compound; symmetry; case; functional; result; experimental value
thallium nickel tin oxide (TlNiSnO4); P-3m1; -; PBE+U; heat of formation -1.05 eV/atom; -
tantalum pentoxide; Pmm2; [100], [001] shear strain component = +3%; GGA-PBEsol; "mean nearest-neighbor separation 1.931 Å; minimum distance from Ta to its nearest neighbors 1.919 Å; maximum first-shell Ta–neighbour separation r_max 2.329 Å"; -
intermetallic PtCu2Al3; P4/mmm; -; GGA-PBE; volume per atom 14.0 Å³/atom; -
titanium niobium molybdenum carbide (TiNb3Mo2C3); P3m1; -; DFT-LDA; electronic density of states near the Fermi level (within about 0.2 eV) 0.535 states/eV per atom; -
Co2PdNi; R-3m; -2% biaxial strain in the (0001) plane; EAM (force field); volume per atom 11.9 Å³/atom; -
Y2GeMoS8; I-4m2; biaxially strained by -2% in the (001) plane; GGA-PBEsol; "cell parameter a 8.725 Å; c-axis length 7.429 Å; density 3.540 g/cm3; mean nearest-neighbor separation 2.283 Å; minimum distance from Mo to its nearest neighbors 2.166 Å; maximum first-shell Mo–neighbour separation r_max 2.166 Å"; -
tetragonal rutile tin dioxide; -; -; GW (G₀W₀@LDA); theoretical band gap E_g 2.70 eV; band gap = 3.8 eV (rutile, powder, UV-vis-NIR diffuse reflectance)
barium selenide; Fm-3m; lattice parameters set to BaS values; PBE+SOC; "Voigt–Reuss–Hill shear modulus 26.11 GPa; modulus of elasticity (Hill average) 68.00 GPa; second-order elastic constant C11 134.1 GPa; second-order elastic constant C12 18.77 GPa; second-order elastic constant C44 14.37 GPa; Hill-averaged Poisson ratio 0.302"; -
orthorhombic tridymite (SiO2); C2221; -0.8% uniaxial strain along [100]; GGA-PBE; volume per atom 15.5 Å³/atom; unstrained SiO2 (C2221): volume = 15.08 Å³/atom (diffraction)
rock-salt indium nitride; -; -; PBE+rVV10L; heat of formation 0.20 eV/atom; InN (P63mc): formation enthalpy = -4.2 kcal/mol (298 K)
strontium aluminum titanium oxide (SrAl2TiO6); Imm2; -; MACE-MPA-0 (machine-learned potential); volume per atom 10.4 Å³/atom; -
LiVAsO5; Pnma; -; GGA-PBE; maximum first-shell Li–neighbour separation r_max 2.261 Å; -
intermetallic ScZrTaV; Pmm2; biaxially strained by +0.75% in the (001) plane; GGA-PBEsol; "electronic density of states near the Fermi level (within about 0.2 eV) 1.095 states/eV per atom; mean magnitude of the group velocity on the Fermi surface 3.094 10⁵ m/s; elastic strain energy 1.263 meV per atom; mean in-plane stress σ_∥ (positive = tensile) 1.429 GPa"; -
ZnO; -; sheet; MACE-MPA-0 (machine-learned potential); lowest zone-centre optic mode frequency (negative when imaginary) 99.01 cm^-1; -
ordered SrZr0.5Ti0.5O3; Amm2; -; GGA-PBE; theoretical minimum direct band gap 3.137 eV; -
ordered Ba0.5Ca0.5ZrO3; Imm2; -; GGA-PBE; heat of formation -3.29 eV/atom; -